crystal  symmetry  case  functional  remark  V/N [Å^3/atom]  experiment
Hg2Zn3SeTe4  Imm2  biaxial ε_∥ = -1.5%, (001) plane  Stillinger-Weber (force field)  -  28.9  -
HfSnTi2O8  P2  -  PBE  -  13.1  -
Se (selenium)  C2/m  under 1 GPa  MACE-MPA-0 (machine-learned potential)  doubtful: it relaxed to a cell whose proportions differ from the given one's by over 8%  23.1  Se (P21/c) at ambient pressure: volume = 28.47 Å³/atom (173 K, diffraction)
Na6ZnSb2  C2/m  -  PET-MAD-S 1.6 (machine-learned potential)  -  27.6  -
rock-salt SrTe  Fm-3m  -  SCAN  -  37.6  -
sinoite (disilicon dinitride oxide)  -  uniaxial [001] strain of +1%  PBEsol+D3  -  12.0  unstrained Si2N2O (Cmc21): volume = 11.82 Å³/atom (diffraction)
KLaSi4  Pmmm  -  PBEsol  -  24.4  -
V2WMoTe8  P3m1  -  rev-vdW-DF2  -  25.2  -
SiO2 (silicon dioxide)  P2_12_12_1  biaxial ε_∥ = +1.5%, (100) plane  PET-OMAD-S (machine-learned potential)  -  15.5  unstrained SiO2 (P212121): volume = 15.57 Å³/atom (diffraction)
ScRh6C2Te2  Pm  -  PBEsol  -  15.1  -
ZnSe (zinc(II) selenide)  P4/nmm  biaxial ε_∥ = +3%, (001) plane  revPBE+D3(BJ)  -  20.4  unstrained ZnSe (F-43m): volume = 22.76 Å³/atom (diffraction)
Ag3SnP7  P2_1/m  biaxial ε_∥ = +3%, (001) plane  r2SCAN  -  21.0  unstrained Ag3SnP7 (P21/m): volume = 19.82 Å³/atom (diffraction)
Nb3Mo3PtAl  Pmm2  uniaxial [100] strain of -1%  PET-MAD-S 1.6 (machine-learned potential)  -  16.2  -
Ag3Cu2In  P-6m2  -  PW91  -  16.8  -
Li2Ca  Fd-3m  -  r2SCAN  -  28.6  volume = 28.94 Å³/atom (diffraction)
SnPbSi2Ge4  I-4  biaxial ε_∥ = -2%, (001) plane  PBEsol  -  24.7  -
chalcopyrite copper gallium selenide  -  -  PET-OMat-S+D3(BJ) (machine-learned potential)  -  21.7  volume = 21.76 Å³/atom (293 K, diffraction)
TiMoN2  P-6m2  -  PBEsol  -  9.5  -
B2 TiZn  Pm-3m  +0.8% biaxial strain in the (001) plane  WC  -  14.8  -
HfWO5  I4mm  under 6 GPa  PET-MAD-S 1.6 (machine-learned potential)  -  18.2  -
GeSi3  P3m1  biaxial ε_∥ = +3%, (0001) plane  r2SCAN  -  21.8  -
wurtzite aluminium phosphide  P6_3mc  -  PBE  -  20.9  -
PdNi3GeSi  Pmma  -  r2SCAN  -  12.2  -
HfGe2SiO8  P2/m  -  PBEsol  -  9.7  -
NbSiAs  P4/nmm  -  r2SCAN  -  16.2  volume = 16.04 Å³/atom (diffraction)
B5NP4  Cm  uniaxial [010] strain of -3%  PET-OMat-S (machine-learned potential)  -  10.3  -
GeZr4O10  I4/mmm  -  rigid-ion Morse (force field)  -  10.7  -
Bi2Ti2O7  Fd-3m  -  LDA  -  12.1  -
CaPbSn2O6  P4/mmm  under 5 GPa  PBEsol  -  12.9  -
cubic BTO  -  -  PBE  -  13.0  volume = 12.87 Å³/atom (diffraction)
spinel cobalt(II) orthosilicate  -  biaxial ε_∥ = +3%, (001) plane  rigid-ion Morse (force field)  -  10.0  unstrained Co2SiO4 (Pnma): volume = 10.56 Å³/atom (300 K, diffraction)
SnPN3  Amm2  -  LDA  -  13.7  -